DFT results

compound  space group  system  theory  result  lab value
NiMn2Cl6  Pnnm  -  r2SCAN+U+rVV10  net magnetic moment μ 0.00 Bohr magnetons per atom  -
LiCu3HfS4  P-43m  -  r2SCAN  net magnetic moment μ 0.00 Bohr magnetons per atom  -
CaTaO2N  I212121  -  HSE06  calculated E_g (direct) 2.43 eV; crystallographic density D_x 7.22 g/cm3; energy relative to competing phases 28 meV atom⁻¹  CaTaO2N (orthorhombic perovskite, Pnma): band gap = 2.47 eV (powder, UV-vis diffuse reflectance)
paraelectric lithium metaniobate  -  -  HSE06  cell volume per atom 10.5 Å^3/atom  volume = 10.29 Å³/atom (diffraction)
CsAg2F7  C2/c  species: F2  r2SCAN  average F2 desorption energy for complete release 4.66 eV per molecule; theoretical gravimetric F2 release capacity 27.6 %  -
Si2O3Br2  C2  -  rev-vdW-DF2  exfoliation energy per unit area 7.1 meV Å⁻²  -
SrLaCuO4  I4mm  -  r2SCAN  crystallographic density D_x 6.41 g/cm3; cohesive energy (E_coh) 5.50 eV per atom  -
NaMn2F6  C2/m  -  PBE  crystallographic density D_x 3.22 g/cm3; energy relative to competing phases 28 meV atom⁻¹; cohesive energy (E_coh) 4.25 eV per atom  -
Zn2C  Fm-3m  -  r2SCAN  crystallographic density D_x 6.92 g/cm3; energy relative to competing phases 633 meV atom⁻¹; cohesive energy (E_coh) 2.89 eV per atom  -
CaMgTe2  Pna2_1  -  r2SCAN  calculated band gap 2.47 eV  -
CdAl2SeS3  R-3m  -  r2SCAN  cell volume per atom 20.3 Å^3/atom  -
MgRhPdSb  F-43m  no spin  r2SCAN  E_form -0.52 eV per atom  -
MnFeO3(OH)  P2_1  -  r2SCAN+U  largest site-resolved magnetic moment 3.90 Bohr magnetons; magnetic polarization J 0.00 T; energy by which FM order is favored over the best competing order -50 meV per magnetic atom  -
Co3NiB4  Pm  -  r2SCAN  crystallographic density D_x 7.56 g/cm3; energy relative to competing phases 1 meV atom⁻¹; cohesive energy (E_coh) 5.73 eV per atom; DOS at E_F 0.37 per eV per atom  -
aluminum orthotantalate  I4_1md  -  PBE  crystallographic density D_x 7.11 g/cm3; energy relative to competing phases 56 meV atom⁻¹; cohesive energy (E_coh) 6.88 eV per atom  AlTaO4 (alumotantite, Pbcn): density = 7.47 g/cm³
KMnCl4  P2_1/c  -  r2SCAN+U+rVV10  crystallographic density D_x 2.47 g/cm3; energy relative to competing phases 63 meV atom⁻¹  -